Calculated properties

crystal & symmetry & system & functional & remark & highest phonon wavenumber at q = 0 (without LO–TO splitting) [cm-1] & measured \\
\hline
LiSO3F & C2/m & +1.5% biaxial strain in the (001) plane, other dimensions held & CHGNet 0.3.0+D3(BJ) (machine-learned potential) & without LO-TO splitting & 1254 & - \\
Sc$_{2}$WN$_{4}$ & #70 & - & r2SCAN+D3(BJ) & without LO-TO splitting & 960 & - \\
SbN$_{9}$ & #148 & - & r2SCAN+D3(BJ) & without LO-TO splitting & 2217 & - \\
InB4N5 & Imm2 & - & DFT (PBEsol) & without LO-TO splitting & 1114 & - \\
Mg$_{4}$N$_{2}$BrI & #166 & - & DFT (PBEsol) & without LO-TO splitting & 517 & - \\
MoSi2-type Ti$_{2}$Pd & #139 & - & EAM (force field) & without LO-TO splitting & 252 & - \\
RhGaS & #31 & under uniaxial strain of +2% in the [010] direction & DFT (PBEsol) & without LO-TO splitting & 403 & - \\
HgZn$_{4}$SSe$_{4}$ & #160 & -1% (10-10) biaxial strain & DFT (r2SCAN) & without LO-TO splitting & 323 & - \\
HfNb3Zn4 & I4/mmm & - & hybrid DFT (HSE06) & without LO-TO splitting & 249 & - \\
NbHf2SiC4 & P3m1 & - & DFT (PBEsol) & without LO-TO splitting & 727 & - \\
Hf$_{2}$ZrS$_{4}$Se$_{2}$ & #8 & - & rVV10 & without LO-TO splitting & 300 & - \\
silicon disulfide (SiS$_{2}$) & #58 & - & PET-MAD-S 1.6 (machine-learned potential) & without LO-TO splitting & 543 & SiS2 (bulk chain structure of edge-sharing tetrahedra, Ibam): highest zone-centre phonon = 630 cm⁻¹ (Raman) \\
Ba$_{2}$TlTaO$_{6}$ & #225 & under uniaxial strain of +0.8% in the [001] direction & DFT (PBEsol) & without LO-TO splitting & 798 & - \\
β-mercury sulfide & - & shear strain of +1.2% between the [110] and [001] directions & DFT (r2SCAN) & without LO-TO splitting & 158 & HgS (F-43m): highest zone-centre phonon = 177 cm⁻¹ (film, optical spectra) \\
GeBi2Te4 & R-3m & -3.6% uniaxial strain along [1-100] & rVV10 & without LO-TO splitting & 144 & unstrained GeBi2Te4 (R-3m): highest zone-centre phonon = 152 cm⁻¹ (single crystal, 300 K, Raman scattering) \\
ZrIn$_{6}$ & #225 & - & hybrid DFT (HSE06) & without LO-TO splitting & 181 & - \\